Sn2PbSi5 [Cmm2, No. 35], +1% biaxial strain in the (001) plane by r²SCAN -> electronic density of states near the Fermi level (within about 0.2 eV) 0.040 states/eV per atom, total energy per atom referenced to zero strain 1.758 meV atom⁻¹, avg. in-plane stress (+ = tension) 1.111 GPa
Sr3PCl3 [Pm-3m] by PET-OMat-S (machine-learned potential) -> formation energy -2.2 eV/atom
Ga8P7As [Cm, No. 8], on the lattice of In8P7As by MS2 -> calculated Eg (direct) 0.315 eV
Pb6SnSe7 [I4/mmm, No. 139] by GGA-PBE -> G_VRH 27.48 GPa, polycrystalline Young's modulus (Hill) 68.96 GPa, elastic modulus C11 81.72 GPa, elastic modulus C12 46.79 GPa, elastic modulus C13 12.23 GPa
defect chalcopyrite zinc thiogallate [I-4, No. 82] by GGA-PBEsol -> total (electronic + ionic) dielectric constant 9
marcasite-type iron diselenide, +1.5% uniaxial strain along [001] by MACE-MPA-0 (machine-learned potential) -> atomic volume 16 Å³ per atom; vs experimental value: unstrained FeSe2 (Pnnm): volume 16.48 Å³/atom (50 K, diffraction)
GaAlAsSb [P3m1] by PBE+D3(BJ) -> atomic volume 26 Å³ per atom
Hf2NbVSi4 [Pmmm, No. 47] by PET-OMAD-S (machine-learned potential) -> formation energy -0.4 eV/atom
Ga2Al2PAs3 [Cm, No. 8], -1% uniaxial strain along [100] by GGA-PBEsol -> largest P–ligand distance in the first coordination shell 2.393 angstrom, mean lateral strain ε_lat 0.215 %
TiSnS4, 2D slab, +1.5% biaxial strain in its plane by revPBE -> EA 6.2 eV
Sn3MoS8 [P-6m2] by GGA-PBEsol (remark: doubtful: it includes the strain energy of another functional's geometry) -> formation energy -0.3 eV/atom
SnO [Fm-3m] by GGA-PBE -> ρ 6.672 g/cc, avg. NN distance rNN 2.559 angstrom, cell parameter a 5.118 angstrom, average Sn-site bond length (6 nearest neighbors) 2.559 angstrom; vs experimental value: SnO (tP4, P4/nmm): density 6.45 g/cm³